At the DFT-PBEsol level, B2 PdIn (-3% biaxial strain in the (111) plane) shows a density of states within about 0.2 eV of the Fermi level of 0.335 states/eV per atom, a mean Fermi velocity of 10.48 10⁵ m/s, an energy relative to the unstrained cell of 22.47 meV/atom and a mean in-plane stress, positive in tension of -6.758 GPa. At the DFT-r2SCAN level, V2MnAl in No. 131 shows a density of 6.041 g/cm³, a mean distance to the nearest neighbour of 2.393 Å, a lattice constant a of 4.635 Å, a lattice constant c of 4.703 Å and a mean distance from the Mn site to its 14 nearest neighbours of 2.705 Å. According to HSE06+D3, C6Br2N4S2 in No. 14 (at 6 GPa) has a calculated band gap of 1.32 eV. At the GLLB-SC level, RuAsSe in No. 4 shows a calculated band gap of 1.42 eV. According to PET-MAD-S 1.6 (machine-learned potential), Mo2TiSe3Te3 in Cm (remark: doubtful: it includes the strain energy of another functional's geometry) has a formation energy of -0.63 eV/atom. At the DFT-PBEsol level, TcPt3O6 in No. 65 shows a density of states within about 0.2 eV of the Fermi level of 0.454 states/eV per atom, a shear modulus (Hill average) of 51.77 GPa, a Young's modulus (Hill average) of 145.2 GPa, a Poisson's ratio (Hill average) of 0.403, a longitudinal speed of sound in a polycrystal of 5.238 km/s and a transverse speed of sound in a polycrystal of 2.114 km/s. At the DFT-HSE06 level, Ga3AlN3P in No. 6 shows a calculated smallest direct gap of 0.832 eV. According to DFT-PBEsol, CaV2O6 in No. 12 (+2.4% biaxial strain in the (001) plane, other dimensions held) has a calculated smallest direct gap of 2.771 eV. According to optB88-vdW, In2GaAl2N5 in I-4m2 has a formation energy of -0.87 eV/atom. At the PBEsol+SOC level, MnLi2SiTe4 in I-42m shows a largest spin moment on one atom of 4.135 μB and a largest orbital moment on one atom, in size of 0.050 μB. According to rSCAN, Pt7Cu in No. 225 (at 5 GPa) has a density of states within about 0.2 eV of the Fermi level of 1.153 states/eV per atom. According to DFT-PBEsol, ordered ScSe0.2S0.8 in No. 71 (-0.5% uniaxial strain along [100]) has a volume of 17.5 Å³/atom. At the rVV10 level, Fe3SnS2 in No. 194 shows a volume of 17.8 Å³/atom. At the SevenNet-0 (machine-learned potential) level, KAg3ZnC6N6 in No. 149 shows a bulk modulus of 26 GPa. According to DFT-PBEsol, FeCo4Zn2Sn in No. 123 has a net magnetic moment of 0.62 μB/atom. According to r²SCAN+D3(BJ), HfZrSeS5 in Pm has a calculated band gap of 1.27 eV. According to DFT-HSE06, CaIn2Sb in P4/mmm has a volume of 27.3 Å³/atom. At the OFR2 level, AuPd3 in No. 65 (at 3 GPa) shows a density of states within about 0.2 eV of the Fermi level of 1.442 states/eV per atom and a mean Fermi velocity of 2.790 10⁵ m/s. As measured, LaAlO3 (R-3c) has a volume of 11.05 Å³/atom (diffraction). At the PET-OMat-S (machine-learned potential) level, rhombohedral LaAlO3 in R-3c shows a volume of 11.1 Å³/atom. According to MS-B86bl, BaAg2SnSe3Te in P1 (-3% biaxial strain in the (001) plane) has a calculated smallest direct gap of 0.538 eV. At the TASK level, ScCuOS in No. 166 shows a calculated band gap of 1.83 eV. At the MACE-MPA-0 (machine-learned potential) level, Fe2PtNi3 in No. 166 (remark: without LO-TO splitting) shows a highest zone-center phonon frequency of 273 cm-1. According to DFT-PBEsol, InNaS in R-3m has a volume of 26.9 Å³/atom. According to HLE17, Cu4AlInS6 in No. 8 has a density of states within about 0.4 eV of the Fermi level of 0.568 states/eV per atom. At the DFT-r2SCAN level, WNi2 in No. 63 (+2% biaxial strain in the (001) plane) shows a density of states within about 0.2 eV of the Fermi level of 0.714 states/eV per atom, an energy relative to the unstrained cell of 15.01 meV/atom and a mean in-plane stress, positive in tension of 9.828 GPa. At the PET-OMAD-S (machine-learned potential) level, AuCu2Sn4 in No. 12 shows a lowest optical phonon at the zone centre (negative if imaginary) of 59.03 cm⁻¹. Experimentally, unstrained In2O3 (cubic, Ia-3) has a band gap of 2.8 eV. At the DFT-PBEsol level, rhombohedral In2O3 (-4.5% uniaxial strain along [1-100], other dimensions held) shows a calculated smallest direct gap of 1.305 eV. At the PET-OMat-S (machine-learned potential) level, Ru4CoPtAl6 in P4/mmm (-0.5% biaxial strain in the (001) plane) shows a volume of 13.4 Å³/atom. Experiment gives PbSnO3 (Fd-3m) a band gap of 2.8 eV (powder, UV-vis diffuse reflectance). At the r²SCAN+rVV10 level, cubic perovskite PbSnO3 in No. 221 shows a calculated band gap of 2.29 eV. At the HSE06+D3(BJ) level, LiCdCl3 in No. 36 (remark: doubtful: it includes the strain energy of another functional's geometry) shows a formation energy of -1.55 eV/atom. According to r²SCAN+D3(BJ), C9H4BrN3S2 in No. 14 has a calculated smallest direct gap of 1.837 eV. At the DFT-PBEsol level, Cd2SeTe in P3m1 (+3% biaxial strain in the (11-20) plane, other dimensions held) shows an energy relative to the unstrained cell of 16.09 meV/atom and a mean in-plane stress, positive in tension of 2.721 GPa.